Simulation summary

Formula & Space group & System & Method & Remark & Result & experimental value \\
\hline
cesium rubidium palladium carbide (CsRbPdC$_2$) & P3m1 & - & HISS+SOC & - & calculated band gap 2.86 eV & - \\
Ag$_2$CuNTe$_4$ & I$\bar{4}$ & - & r²SCAN+SOC & - & calculated band gap 0.00 eV & - \\
B20 RhSn & - & at 4.5 gigapascals & PBEsol & - & density of states within about 0.2 eV of the Fermi level 0.272 states/eV per atom & - \\
HfNiAgAl & F-43m & - & HSE12 & without LO-TO splitting & top optical phonon 300 cm⁻¹ & - \\
Ba6AlPbSb & P-6 & - & r²SCAN & - & calculated band gap 0.00 eV & - \\
HfSi$_3$C$_2$Ge$_2$ & P$\bar{4}$m2 & - & OFR2 & - & energy of formation 0.07 eV per atom & - \\
NaHSe & P4/nmm & using the NaHS cell parameters & rev-vdW-DF2 & - & median energy of the optical transitions 6.344 eV & - \\
calcium tungsten oxide (Ca$_3$WO$_6$) & P2$_1$/c & +1% equibiaxial strain in (100) & PBEsol & - & mean electron mass 1.09 electron masses & - \\
intermetallic MnNiGa$_2$ & P4/mmm & - & PBEsol & - & density 8.575 g/cm³; mean distance to the nearest neighbour 2.520 Å; lattice constant a 2.714 Å; lattice constant c 6.655 Å; mean distance from the Ni site to its 12 nearest neighbours 2.572 Å & - \\
magnesium vanadium selenide (MgVSe$_2$) & C2/m & - & PBEsol & - & calculated band gap 0.00 eV & - \\
IrMn3Ag2 & Pm & - & HSE06 & doubtful & volume 16.3 Å³ per atom & - \\
ordered Sn$_{0.25}$Ge$_{0.125}$Si$_{0.625}$ & Cmm2 & - & SevenNet-0 (machine-learned potential) & - & volume 23.9 Å³ per atom & - \\
C$_{12}$H$_{24}$N$_2$S$_2$ & P$\bar{1}$ & at 4.5 gigapascals & rVV10 & - & calculated band gap 1.67 eV & - \\
intermetallic Sc$_2$FeGa$_4$Sn$_2$ & I4/mmm & -0.75% equibiaxial strain in (001) & r²SCAN & doubtful & density of states within about 0.2 eV of the Fermi level 0.238 states/eV per atom & - \\
ordered VSnS$_{1.5}$Se$_{2.5}$ & P3m1 & ferromagnetically ordered & r²SCAN+D3(BJ) & - & net moment 0.18 μB per atom & - \\
Pt5Se8Te2 & P3m1 & - & HSE06 & doubtful: it includes the strain energy of another functional's geometry & energy of formation -0.46 eV per atom & - \\
SC16 GaAs & Pa-3 & -1.5% uniaxial strain along [111] & HSE06 & - & energy relative to the unstrained cell 1.964 meV/atom; uniaxial stress, positive in tension -1.926 GPa & - \\
VW5Sn2 & P-4m2 & - & revTPSS & doubtful: it includes the strain energy of another functional's geometry & energy of formation 0.17 eV per atom & - \\
Co4As4Te3Se & R3 & - & HSE06 & doubtful: two programs disagree under PBEsol & mean electron mass 1.24 electron masses & - \\
intermetallic HfCrIr$_6$ & P4/mmm & - & SevenNet-l3i5 (machine-learned potential) & - & volume 14.8 Å³ per atom & - \\
NiZn7 & Fm-3m & -2.4% biaxial strain in the (111) plane & r²SCAN-L & - & calculated band gap 0.00 eV & - \\
Sr3Ta2TiO9 & P-3m1 & - & PBEsol & - & volume 12.6 Å³ per atom & - \\
InGa6N5As2 & R3m & - & r²SCAN & - & volume 14.9 Å³ per atom & - \\
FrAuCu2S2 & C2/m & - & PBEsol & - & bulk modulus 17 GPa & - \\
gamma-Si$_3$N$_4$ & Fd$\bar{3}$m & uniaxial strain ∥ [110]: +1.6% & HSE06+BSE & - & refractive index at 589 nm with excitons 2.272 & unstrained Si3N4 (amorphous): refractive index = 2 (transparent range) \\
zirconium vanadium germanide (Zr$_4$V$_2$Ge$_5$) & Ibam & - & r²SCAN & - & density 7.254 g/cm³; mean distance to the nearest neighbour 2.620 Å; lattice constant a 8.250 Å; lattice constant b 17.35 Å; lattice constant c 5.308 Å; mean distance from the Zr site to its first shell of neighbours 2.990 Å & - \\
C$_2$H$_6$O$_6$ & P2$_1$/c & - & r²SCAN+D3(BJ) & - & energy of formation -1.09 eV per atom & formation enthalpy = -1426 kJ/mol (298 K, combustion calorimetry) \\
Co4PdNi & Cm & - & mBEEF & - & net moment 1.40 μB per atom & - \\
C$_{12}$H$_{14}$Cl$_2$P$_2$O$_8$ & P$\bar{1}$ & - & DD-r²SCANH & - & calculated smallest direct gap 5.888 eV & - \\
ordered MgSn$_{0.5}$Si$_{0.5}$N$_2$ & I$\bar{4}$ & -3% equibiaxial strain in (001) & r²SCAN & - & energy relative to the unstrained cell 12.37 meV/atom; mean in-plane stress, positive in tension -5.687 GPa & - \\
intermetallic RhCo$_3$ & P$\bar{6}$m2 & uniaxial strain ∥ [0001]: -1% & LDA & - & density of states within about 0.2 eV of the Fermi level 1.351 states/eV per atom; mean Fermi velocity 2.512 10⁵ m/s; spin polarisation near the Fermi level 1.20 %; largest spin moment on one atom 1.623 μB & - \\
tungsten molybdenum sulfide (W$_2$MoS$_6$) & - & freestanding sheet & MACE-MPA-0 (machine-learned potential) & - & energy of formation -0.86 eV per atom & - \\